[r2SCAN0] Ru2VGe (Fm-3m): V spin magnetic moment ms = 1.13 μB
[r2SCAN+D4] BrOTi (#59) (remark: in its own antiferromagnetic order): magnetic moment per atom = 0.00 μB per atom
[revPBE+D3] alpha-As2Te3 (#12): orientation-averaged shear modulus G = 31.4 GPa, Young's modulus of a randomly oriented polycrystal = 75.5 GPa, isotropic Poisson's ratio = 0.200, C11 = 81.5 GPa, C12 = 8.6 GPa, C13 = 17.5 GPa
[MACE-MPA-0 (a learned potential that was trained on PBE), at its own relaxed structure and not DFT's] C14 HfAl2 (P63/mmc): cell volume per atom = 17.4 Å³ per atom
[GGA-PBE] CaZn2N2 (P-3m1): cell volume per atom = 12.6 Å³ per atom
[PBE0, Reuss's bound, as under hydrostatic pressure] Cl5KPb2 (#14) (remark: it relaxed far from the starting structure): bulk modulus K = 17 GPa
[B3LYP] tetragonal MoO4Sr, on the r2SCAN structure: computed electronic band gap = 5.56 eV
[HSEsol] phenakite-type BeF4Li2: cell volume per atom = 10.6 Å³ per atom [observed: volume 10.82 Å³/atom (diffraction)]
[PBE+D3] CCr2Ge MAX phase: bulk modulus K = 204 GPa [observed: bulk modulus 182 GPa (compression to 50 GPa)]
[r2SCAN+D4] YAu2 (I4/mmm): cell volume per atom = 20.6 Å³ per atom
[BEEF-vdW] hexagonal LuMnO3 (#185): lattice constant a = 6.100 Å, c lattice constant = 11.508 Å [observed: a = 6.042, c = 11.37 Å (hexagonal)]
[LDA] Ni2TiIn (Fm-3m): cell volume per atom = 13.3 Å³ per atom